* intermetallic SrMg2Pb2 [I4/mmm, No. 139]: r2SCAN lowest optical phonon at the zone centre (negative if imaginary) 43.07 cm⁻¹
* fergusonite LuNbO4 [C2/c, No. 15]: HSE06+BSE (remark: doubtful) binding energy of the lowest direct exciton 0.827 eV, refractive index at 589 nm with excitons 2.255
* ordered In0.6Ga0.2Al0.2N [R3m, No. 160], -3% biaxial strain in the (10-10) plane: GW (G₀W₀@HSE06) theoretical band gap 1.34 eV
* cesium lead iodide Cs2PbI4 [C2/m, No. 12]: PBEsol static dielectric constant 11.7
* La2MgO6Si [I4/m, No. 87]: PBEsol theoretical smallest direct gap 3.659 eV
* tungsten zinc silicide W6ZnSi [Pm-3, No. 200]: r2SCAN volume 15.0 Å³ per atom
* ordered Na2InP0.5Sb0.5 [Amm2, No. 38], on the lattice of Na4Ag2PSb: LDA density of states within about 0.2 eV of the Fermi level 0.506 states/eV per atom
* α-As2Te3, +2% biaxial strain in the (001) plane, other dimensions held: SCAN+rVV10 energy relative to the unstrained cell 4.723 meV/atom, mean in-plane stress, positive in tension 1.311 GPa
* Mo2WRu3Ni6 [C2/m], -2.4% biaxial strain in the (001) plane: vdW-DF2 density of states within about 0.4 eV of the Fermi level 0.990 states/eV per atom, energy relative to the unstrained cell 22.23 meV/atom, mean in-plane stress, positive in tension -11.07 GPa
* 2H-Te2V [P63/mmc, No. 194]: LDA (remark: doubtful) volume 23.1 Å³ per atom; vs experiment: Te2V (C2/m): volume 24.47 Å³/atom (diffraction)
* intermetallic Co4CuAgAl2 [Cmmm, No. 65], +4.5% biaxial strain in the (001) plane: HSE06 (remark: doubtful: the run may have ended in a false, metastable or unconverged electronic or spin state; without LO-TO splitting) highest zone-center phonon 500 cm⁻¹
* ordered Cd0.25Hg0.5Mg0.25Te [I-4, No. 82]: r2SCAN formation energy -0.50 eV per atom